With PBEsol, we obtain for FePd [R-3m] a lattice constant a of 2.679 Å, a c-axis lattice parameter of 12.88 Å, a crystallographic density D<sub>x</sub> of 10.09 g cm⁻³, a nearest-neighbor distance averaged over all atoms of 2.647 Å, a shortest Pd–X distance (X in the first shell) of 2.647 Å and a maximum first-shell Pd–neighbour separation r<sub>max</sub> of 2.679 Å.
Calculations on ordered Cd<sub>0.5</sub>Zn<sub>0.5</sub>Se<sub>0.5</sub>S<sub>0.5</sub> [Pmm2, orthorhombic] with LDA+U yield a mean atomic volume of 22.7 Å3/atom.
With optB88-vdW, we obtain for ordered BaZr<sub>0.5</sub>Ti<sub>0.5</sub>O<sub>3</sub> [P4/mmm, tetragonal] (under uniaxial strain of -1.5% in the [110] direction) a computed smallest direct gap of 2.003 eV.
Calculations on NbSiO4 [Cmmm] with r2SCAN yield a DOS within ~0.2 eV of E<sub>F</sub> of 0.185 states/eV per atom.
Calculations on F4 In2 Ni1 [I4/mmm, tetragonal] with PET-OMat-S (machine-learned potential) (remark: not the ground state) yield a lowest zone-centre optic mode frequency (negative when imaginary) of -58.27 cm⁻¹.
Calculations on matlockite (PbFCl) ((001)-plane biaxial strain: -1.5%) with PBE yield an electron effective mass of 0.47 m_e.
With MS2, we obtain for ordered Sn<sub>0.75</sub>Si<sub>0.25</sub>C [P-43m, cubic] (biaxially strained by +1% in the (001) plane, cell otherwise fixed) (remark: doubtful: the k-points may have missed a band edge, or a crossing of bands) an electron effective mass of 0.39 m_e.
With MACE-MPA-0 (machine-learned potential), we obtain for Al3 Ga3 N5 P1 [Cm, monoclinic] (biaxially strained by +3% in the (001) plane, cell otherwise fixed) a strain energy per atom of 21.82 meV per atom and a mean biaxial stress (tension positive) of 8.677 GPa.
Calculations on ordered Cd<sub>0.5</sub>Zn<sub>0.5</sub>Te [P-4m2, tetragonal] with PBE yield a mean atomic volume of 32.7 Å3/atom.
With AM05, we obtain for ScVGaAs [Pmn21] (at 16 GPa) a computed band gap of 0.00 eV.
Calculations on ordered W<sub>0.5</sub>Mo<sub>0.5</sub>Se<sub>2</sub> [P-6m2, hexagonal] with LDA yield an electron effective mass of 0.47 m_e.
Calculations on C1 Ge5 Sn2 [R3m, rhombohedral] with LDA yield a lowest zone-centre optic mode frequency (negative when imaginary) of 44.99 cm⁻¹.
With PBEsol, we obtain for C4 Hf1 Nb1 Si2 [P3m1, trigonal] (under uniaxial strain of +1.5% in the [0001] direction) a lattice constant a of 3.254 Å, a c-axis lattice parameter of 22.11 Å, a crystallographic density D<sub>x</sub> of 6.155 g cm⁻³, a nearest-neighbor distance averaged over all atoms of 1.961 Å, a shortest Hf–X distance (X in the first shell) of 2.076 Å and a maximum first-shell Hf–neighbour separation r<sub>max</sub> of 2.295 Å.
With WC, we obtain for a sheet of InGaS2 (on the lattice of InGaSe2) a computed band gap of 1.19 eV.
With PET-OMAD-S+D3(BJ) (machine-learned potential), we obtain for Cd3ZnSe4 [P21] a mean atomic volume of 25.7 Å3/atom.
With PBE, we obtain for cadmium tin nitride [R3m, rhombohedral] (remark: doubtful: it includes the strain energy of another functional's geometry) a heat of formation of 0.42 eV per atom.
Calculations on ordered Sc<sub>0.5</sub>In<sub>0.5</sub>N [Pm, monoclinic] (under uniaxial strain of +3% in the [100] direction) with PET-OMat-S (machine-learned potential) yield a mean atomic volume of 12.5 Å3/atom.
With r²SCAN+SOC, we obtain for YSc2N3 [P21/m] a heat of formation of -2.07 eV per atom.
Calculations on tantalum dioxide [Pa-3, cubic] with SevenNet-l3i5 (machine-learned potential) yield an incompressibility of 232 GPa.
With PBEsol, we obtain for cobalt monogermanide [Pm-3m, cubic] a mean atomic volume of 12.0 Å3/atom.
As measured, unstrained BaZr0.5Sn0.5O3 (alloy, Pm-3m) has a band gap of 4.2 eV (UV-vis diffuse reflectance at room temperature). Calculations on Ba2 O6 Sn1 Zr1 [P4/mmm, tetragonal] (using the Pb<sub>2</sub>ZrSnO<sub>6</sub> cell parameters) with r2SCAN yield a computed band gap of 3.46 eV.
With r²SCAN+rVV10, we obtain for ordered SrZr<sub>0.5</sub>Ti<sub>0.5</sub>O<sub>3</sub> [I4/m, tetragonal] a mean atomic volume of 12.8 Å3/atom.
With PET-OMat-S (machine-learned potential), we obtain for Ni1 Si4 Ti2 V1 [Pm, monoclinic] a shear modulus (VRH average) of 57.01 GPa and a Hill Young's modulus E<sub>H</sub> of 151.4 GPa.
In experiments on LiAlO2 (P41212), the volume is 10.43 Å³/atom (345 K, diffraction). Calculations on lithium aluminate [P3m1, trigonal] with r2SCAN yield a mean atomic volume of 9.8 Å3/atom.